Computed values

TaMoCN [Pmn2₁, no. 31], with the lattice vectors of TaNbCN | rev-vdW-DF2 | density of states within about 0.2 eV of the Fermi level 0.454 states/eV per atom
CrP [I4₁md, no. 109] | PBEsol+SOC | density of states within about 0.2 eV of the Fermi level 0.965 states/eV per atom
wurtzite InSb [P63mc], +5.4% shear strain between [1-100] and [0001] | HSE06 (remark: doubtful: the gap is so narrow that the bands may be crossed or inverted) | theoretical band gap 0.13 eV [measured: unstrained InSb (sphalerite, F-43m): band gap = 0.18 eV (at Γ)]
Mg5Se4Te [R3m] | B1WC | theoretical smallest direct gap 2.368 eV
Mg₂BiPO₆ [Cmcm, no. 63] | PBEsol | volume 12.3 Å³ per atom [measured: Mg2BiPO6 (Pnma): volume = 12.25 Å³/atom (diffraction)]
Ga3PAsSb [Cm] | CAM-B3LYP | theoretical band gap 3.57 eV
KLaTi₂O₆ [C2/m, no. 12] | r2SCAN+D3(BJ)-ATM (remark: without LO-TO splitting) | top optical phonon 838 cm⁻¹
β-HgS, biaxial ε∥ = +3%, (001) plane | WC | volume 25.2 Å³ per atom [measured: unstrained HgS (F-43m): volume = 25.05 Å³/atom (diffraction)]
B₄NP₂As [Pm, no. 6] | r2SCAN | density 3.796 g/cm³ | mean distance to the nearest neighbour 1.796 Å | lattice constant a 5.109 Å | lattice constant b 3.096 Å | lattice constant c 5.370 Å | β of the conventional cell 90.10 °
CaFe2HfO6 [R3] | r2SCAN (remark: not the ground state) | volume 11.6 Å³ per atom
TaNb₂Si₂ [P4/mbm, no. 127] | PET-MAD-S 1.6 (machine-learned potential) | bulk modulus 173 GPa
NaLiSe [P4/nmm, no. 129] | PBEsol | density 3.057 g/cm³ | mean distance to the nearest neighbour 2.687 Å | lattice constant a 4.172 Å | lattice constant c 6.796 Å | mean distance from the Na site to its 9 nearest neighbours 3.097 Å